Simulation summary

Formula; Space group; System; Functional; Result; expt.
GeTeO4; #65; at a pressure of 15 GPa; PBE+SOC; calculated minimum direct band gap 1.659 eV; -
lanthanum scandate; #156; at a pressure of 2 GPa; DFT-PBE; atomic volume 13.9 A^3/atom; LaScO3 (Pnma) at ambient pressure: volume = 13.31 Å³/atom (diffraction)
aluminum iodide; -; two-dimensional crystal, biaxially strained in plane by +3%; DFT-HSE06; EA 3.59 eV; -
CsFeSe2; #71; FM ordering; DFT-PBE; "N(E) within ~0.4 eV of EF 0.548 states/eV per atom; spin polarisation in the vicinity of the Fermi level 51.00 %; largest on-site spin moment 2.474 μB"; -